First-principles data

revPBE run on TiSe₂, two-dimensional structure, cell parameters taken from TiS₂ finished: density of states within about 0.2 eV of the Fermi energy = 0.348 states/eV per atom
GGA-PBEsol run on Zn₃InAlO₆ in R3m, #160, uniaxial strain ∥ [1-100]: -1.2% finished: strain-induced change in total energy = 0.832 meV per atom, uniaxial normal stress (compression negative) = -1.767 GPa
GGA-PBE run on Ga₂NAs in P3m1, #156, -1.2% equibiaxial strain in (0001) finished: volume per atom = 17 A^3/atom
MACE-MPA-0 (machine-learned potential) run on LaSi₂NbO₈ in I-4m2, #119 finished: bulk elastic modulus = 162 GPa
PBE+U run on SrCa2Fe2O5 in Immm finished: E_f = -2.5 eV/atom
LDA run on SnVMoSe₆ in P3m1, #156 (remark: doubtful: it includes the strain energy of another functional's geometry) finished: E_f = -0.4 eV/atom
r²SCAN run on CaCO₃ in Pnma, #62, +1.6% equibiaxial strain in (001) finished: lattice parameter a = 6.707 Å, cell length b = 8.653 Å, lattice constant c = 4.331 Å, ρ_calc = 2.645 g/cm3, mean nearest-neighbour distance = 1.507 Å, shortest bond length from O to its first coordination sphere = 1.283 Å; vs expt.: CaCO3 (Pnma): a = 5.742, b = 4.963, c = 7.968 Å (diffraction, on the paper's own axes); unstrained CaCO3 (aragonite, Pnma): density = 2.94 g/cm³ (298 K)
GGA-PBEsol run on Nb₃Ag in Pm-3m, #221 finished: ρ_calc = 9.288 g/cm3, mean nearest-neighbour distance = 2.902 Å, lattice parameter a = 4.104 Å, average Nb-site bond length (12 nearest neighbors) = 2.902 Å